First-principles data

Crystal, Symmetry, Case, Theory, Remark, Volume per atom [A^3/atom], observed
Ir2 O8 Ta1 V1, Immm, biaxially strained by -0.5% in the (001) plane, N12, -, 10.5, -
B7P2N3Sb2, R3m, -, DFT (PBEsol), -, 10.6, -
Se1 Zn1, P6₄22, -, Stillinger-Weber (force field), -, 21.6, Se1 Zn1 (F-43m): volume = 22.76 Å³/atom (diffraction)
Mo1 O4 Zn1, I4₁/a, -, r²SCAN+rVV10, -, 10.9, Mo1 O4 Zn1 (P-1): volume = 14.27 Å³/atom (diffraction)
Ge1 Si7, I4̄2m, -, DFT (PBEsol), -, 20.3, -
Ba1 Cd1 F6 Sr1, Imm2, -, PET-MAD-S 1.6 (machine-learned potential), -, 16.2, -
Al4 Cu1 Rh2, Cmmm, -, PET-OMat-S (machine-learned potential), -, 14.8, -
La1 N4 Zr3, Pm3̄m, -, DFT (r2SCAN), -, 13.6, -
Au2 Cs3 P2 Rb1, Pm, -, DFT (PBEsol), -, 32.6, -
Al4 As2 N1 P1, P4̄2m, biaxially strained by +2% in the (001) plane, GFN1-xTB (tight binding), -, 19.2, -
Ag2AcLaSe4, P2/m, -, r²SCAN+SOC, -, 26.9, -
Ge2 Ir1 Ni1, Pmc2₁, -, DFT (r2SCAN), -, 14.5, -
AgTlSSe, I212121, -, DFT (PBEsol), -, 26.5, -
Cu1 S1, P4₂/mmc, -, MS1, -, 18.0, Cu1 S1 (P63/mmc): volume = 16.97 Å³/atom (diffraction)
Ba1 Bi1 Br1 Ca1, R3̄m, -, DFT (r2SCAN), -, 39.8, -
Cr1 Fe1 W2, Fm3̄m, -, hybrid DFT (HSE06), -, 13.9, -
Ga5 In1 Se6, Cm, -, r²SCAN+D3(BJ), -, 25.5, -
Ga2 Se3, C2/m, -, r²SCAN+D3(BJ), -, 25.1, Ga2 Se3 (Cc): volume = 24.56 Å³/atom (diffraction)
RbCdBiBr3Cl3, P1, -, DFT (PBEsol), -, 35.2, -
Al2 Mg2 Mn1 Ru1, Cmmm, -, DFT (PBEsol), -, 18.2, -
Ag1 Cs1 F5, C2/m, -, DFT (r2SCAN), -, 17.9, -
Ag1 Al1 Ta2, I4/mmm, -, EAM (force field), doubtful: it relaxed to a cell whose proportions differ from the given one's by over 8%, 17.5, -
Pd4 W1, R3̄m, -, HISS, -, 15.0, -
SrGe3Si, I4mm, -, LAK, -, 22.3, -
Ag2 Ga2 S1 Te3, C2, pressurized to 1.5 GPa, DFT (r2SCAN), -, 27.3, -
Ca1 Pd3 Sc2, P4/mmm, -, SevenNet-l3i5 (machine-learned potential), -, 19.6, -
Pd1 S3 Si1, C2/m, -, rVV10, -, 21.2, -
Mg1 Rh5, P6̄2m, -, TM, -, 14.1, -
As2 Ge1 Sb2 Si1 Zn2, C2, -, MACE-MPA-0 (machine-learned potential), -, 25.8, -
Ba1 La1 O6 Sc2, Fm3̄m, -, DFT (PBEsol), -, 13.6, -
As2 Se3, R3̄m, biaxially strained by +1.2% in the (0001) plane, DFT (LDA), -, 21.9, unstrained As2 Se3 (P21/c): volume = 25.93 Å³/atom (diffraction)
Ag2 Cu2 Se4 Ti1, I4̄2m, -, DFT (r2SCAN), -, 22.4, -